Simulation summary

Task: estimate the AM05 result for BaMg7O8 (P-6m2).
Answer: formation energy per atom -2.4 eV atom⁻¹

Task: estimate the hybrid DFT (HSE06) result for Ti3VC2Si2 (P3m1).
Answer: theoretical bandgap energy 0.0 eV

Task: estimate the DFT-PBEsol result for Hf2PtAl3 (Cmmm) (on the lattice of Ti2PtAl3) (remark: without LO-TO splitting).
Answer: highest-frequency Γ mode without LO–TO splitting 372 cm-1

Q: What does DFT (r2SCAN) give for PdAu2In4 (R-3m)?
A: The density of electronic states g(E) within roughly 0.2 eV on either side of the Fermi level is 0.364 states/eV per atom.

Q: What does DFT (r2SCAN) give for zinc-blende copper monobromide?
A: The mean atomic volume is 23 A^3/atom.
Experiment gives it a volume of 23.03 Å³/atom (diffraction).

Q: What does PBEsol+D3 give for PSF3 (Pmn21) (at 1.5 GPa)?
A: The lowest ω_opt(Γ) (< 0 if imaginary) is 61.60 cm-1.

Q: What does rigid-ion Morse (force field) give for MgTiO3 (magnesium titanium trioxide) (C2/m) (remark: doubtful: it relaxed to a cell whose proportions differ from the given one's by over 8%)?
A: The polycrystalline shear modulus in the Voigt-Reuss-Hill approximation is 54.80 GPa, the VRH-averaged elastic modulus E is 138.7 GPa, the Hill-averaged Poisson ratio is 0.266, the polycrystalline longitudinal sound velocity is 7.048 km s⁻¹, the polycrystalline shear wave velocity is 3.983 km s⁻¹ and the Debye temperature from elastic constants is 583.4 K.
Measurements on MgTiO3 (R-3) find a Debye temperature of 687 K (from elastic constants, from the density and sound velocities measured by Liebermann). Measurements on MgTiO3 (ilmenite structure, R-3) find a longitudinal speed of sound of 8.38 km/s (polycrystal) and a transverse speed of sound of 4.49 km/s (polycrystal).

Q: What does optB88-vdW give for the barium calcium silver arsenide BaCaAg2As2 (P-3m1) (remark: without LO-TO splitting)?
A: The highest-frequency Γ mode without LO–TO splitting is 192 cm-1.

Task: estimate the SevenNet-l3i5 (machine-learned potential) result for Cu2ZnGeTe4 (I-4) (ε_[100] = +1%, uniaxial).
Answer: mean atomic volume 28 A^3/atom

Q: What does DFT-PBEsol give for In3As2Sb (P31m) (remark: without LO-TO splitting)?
A: The highest-frequency Γ mode without LO–TO splitting is 219 cm-1.

Q: What does DFT (r2SCAN) give for the scandium aluminum nitride ScAlN2 (I41/amd) (external pressure of 4 GPa) (remark: without LO-TO splitting)?
A: The highest-frequency Γ mode without LO–TO splitting is 666 cm-1.

Q: What does DFT (r2SCAN) give for CdZn3Hg2S5Se (Cm)?
A: The lowest ω_opt(Γ) (< 0 if imaginary) is 13.87 cm-1.

Task: estimate the evGW0@r²SCAN result for α-calcium difluoride (ε_[111] = -2.25%, uniaxial).
Answer: theoretical E_g (direct) 11.61 eV
In the lab, unstrained CaF2 (Fm-3m) shows a smallest direct gap of 12.1 eV (far-UV reflectance).

Task: estimate the DFT (r2SCAN) result for HfSiC2 (P3m1) (ε_[0001] = -1%, uniaxial).
Answer: ⟨ε_⊥⟩ 0.329 %

Q: What does DFT-PBEsol give for the La-Cu-Zn compound LaCu4Zn2 (I4/mmm)?
A: The lowest ω_opt(Γ) (< 0 if imaginary) is 101.2 cm-1, the phonon-limited in-plane resistivity ρ_ab at 300 K is 18.75 μΩ cm, the phonon-limited resistivity along the c axis at 300 K is 14.47 μΩ cm, the electron-phonon coupling parameter is 0.369 and the electronic MFP λ_e (T = 300 K) is 7.551 nm.

Task: estimate the MACE-MPA-0 (machine-learned potential) result for MgZnSe2 (P3m1).
Answer: lowest ω_opt(Γ) (< 0 if imaginary) 51.83 cm-1

Q: What does BLYP give for BaYNO (P4/mmm)?
A: The formation energy per atom is -2.1 eV atom⁻¹.

Task: estimate the PET-OMat-S+D3(BJ) (machine-learned potential) result for Sn3GeO8 (P-4m2) ((110) in-plane biaxial strain of +1%).
Answer: mean atomic volume 13 A^3/atom

Q: What does DFT (r2SCAN) give for K2SrCdBiSb (I212121)?
A: The mean atomic volume is 38 A^3/atom.

Q: What does AFQMC give for BeCa2O3 (Imm2)?
A: The cohesive energy is 5.386 eV atom⁻¹.

Task: estimate the SG4 result for Pt6CuSb (Fm-3m).
Answer: formation energy per atom -0.2 eV atom⁻¹

Q: What does DFT-PBEsol give for the sodium mercury telluride Na2HgTe2 (I4/mmm)?
A: The median optical transition energy is 4.039 eV.

Q: What does PBE0 give for wurtzite indium monoantimonide (P63mc) (ε_[0001] = +0.75%, uniaxial)?
A: The mean atomic volume is 35 A^3/atom.
Measurements on unstrained InSb (F-43m) find a volume of 33.98 Å³/atom (diffraction).

Task: estimate the hybrid DFT (HSE06) result for Mg4RhNi (I422).
Answer: density of electronic states g(E) within roughly 0.4 eV on either side of the Fermi level 0.328 states/eV per atom